Calculated properties

crystal	symmetry	theory	result	measured
Zn$_{2}$GeSe$_{4}$	I$\bar{4}$2m	HSE06	mean atomic volume 24.9 Å³ per atom	-
LuBi2O4Br	P4/mmm	r2SCANh	calculated smallest direct gap 2.88 eV; volumetric mass density 9.00 g/cm3; energy relative to competing phases -67 meV/atom	-
CuScS2	P3m1	vdW-DF3-opt2	volumetric mass density 3.99 g/cm3; energy relative to competing phases -30 meV/atom	-
SrUTi$_{2}$O$_{6}$	Pmn2$_{1}$	the learned potential PET-OMATPES, at its own relaxed structure and not DFT's	equilibrium volume predicted by a machine-learned interatomic potential 12.04 Å³ per atom; MLIP formation energy (MLIP-relaxed structures) -3.324 eV per atom; machine-learned force field energy above the hull of competing phases at MLFF-optimised geometries 59 meV/atom	-
VO(OH)	Pmn2$_{1}$	a test of r2SCAN's magnetic order (no splitting calculated)	average altermagnetic spin splitting (HSE06) 0.000 eV	-
elpasolite-type Rb$_{2}$NaAlF$_{6}$	-	r2SCAN+rVV10	ΔH$_{f}$ -3.51 eV per atom	-
MnSiP2	I-42d	PBE	net spin moment 0.00 Bohr magnetons per atom	-
CaZnOSe	P63mc	r2SCAN	net spin moment 0.00 Bohr magnetons per atom	-
BaMnF6	R-3m	PBE	largest local moment 2.38 μ_B; μ_0M_s 0.00 T; min(E$_{non}$-FM) − E$_{FM}$ -1 meV per magnetic atom	-
CsPSO$_{6}$	P2$_{1}$/m	r2SCAN+rVV10	incompressibility 42 GPa	-
ZrIBr$_{2}$	Pmmn	r2SCAN+rVV10	net spin moment 0.00 Bohr magnetons per atom	-
K$_{2}$Pd$_{3}$Se$_{4}$	Fddd	r2SCAN+rVV10	volumetric mass density 5.30 g/cm3; energy relative to competing phases -35 meV/atom; atomisation energy per atom 3.67 eV per atom	-
Ca$_{2}$Be$_{3}$SiAs$_{2}$	P6$_{3}$/mmc	r2SCAN	incompressibility 71 GPa	-
Y(NH$_{2}$)Te	Pnma	r2SCAN+rVV10	volumetric mass density 4.59 g/cm3; energy relative to competing phases -14 meV/atom; atomisation energy per atom 4.31 eV per atom	-
Gd2CuAuGe2	Pmc21	r2SCAN	largest local moment 7.07 μ_B; μ_0M_s 0.00 T; absolute DOS spin polarization at E$_{F}$ 30 %; min(E$_{non}$-FM) − E$_{FM}$ -3 meV per magnetic atom	-
double perovskite Ba$_{2}$NiOsO$_{6}$	-	r2SCAN+U	largest local moment 1.75 μ_B; μ_0M_s 0.36 T; absolute DOS spin polarization at E$_{F}$ 100 %; min(E$_{non}$-FM) − E$_{FM}$ 13 meV per magnetic atom	ordered moment = 2.13 μB (for Ni, 5 K, neutron powder diffraction in 45 kOe); Ba2NiOsO6 (P-3m1): saturation moment per atom = 0.071 μB (powder, 5 K, SQUID isothermal magnetization)